DFT results

We ran PET-OMAD-S+D3(BJ) (machine-learned potential) on BeZn₃Te₄ (space group P3m1) and found that its κl,avg (300 K) is 13.60 W m⁻¹ K⁻¹, its lattice thermal conductivity perpendicular to the c axis at 300 K is 14.79 W m⁻¹ K⁻¹, its c-axis phonon thermal conductivity κph at T = 300 K is 11.20 W m⁻¹ K⁻¹ and its κl,avg (300 K, no isotope scattering) is 14.33 W m⁻¹ K⁻¹.

In the lab, ZnS (phase not stated) shows a thermal conductivity of 27 W/(m K) (grade ZnS(m)) and a thermal conductivity of 27 W/(m K) (polycrystal, CVD, multispectral grade). In the lab, ZnS (wurtzite, P63mc) shows a thermal conductivity of 27 W/(m K) (in the basal plane). When wurtzite ZnS (space group P6₃mc) is calculated with PET-OMat-S (machine-learned potential), the κl,avg (300 K) is 32.99 W m⁻¹ K⁻¹, the lattice thermal conductivity perpendicular to the c axis at 300 K is 33.05 W m⁻¹ K⁻¹, the c-axis phonon thermal conductivity κph at T = 300 K is 32.89 W m⁻¹ K⁻¹ and the κl,avg (300 K, no isotope scattering) is 36.31 W m⁻¹ K⁻¹.

When 1T-HfS₂ (space group P-3m1) is calculated with rVV10, the κl,avg (300 K) is 9.691 W m⁻¹ K⁻¹, the lattice thermal conductivity perpendicular to the c axis at 300 K is 13.13 W m⁻¹ K⁻¹ and the κl,avg (300 K, no isotope scattering) is 9.743 W m⁻¹ K⁻¹.

Experimentally, unstrained C (Fd-3m) has a thermal conductivity of 2200 W/(m K) (300 K). Experimentally, unstrained C (diamond, Fd-3m) has a thermal conductivity of 2000 W/(m K). When cubic diamond (C) (-2.4% strain applied along the [111] axis) is calculated with PET-OMat-S (machine-learned potential), the κl,avg (300 K) is 2435 W m⁻¹ K⁻¹, the lattice thermal conductivity perpendicular to the c axis at 300 K is 2388 W m⁻¹ K⁻¹, the c-axis phonon thermal conductivity κph at T = 300 K is 2531 W m⁻¹ K⁻¹ and the κl,avg (300 K, no isotope scattering) is 3405 W m⁻¹ K⁻¹.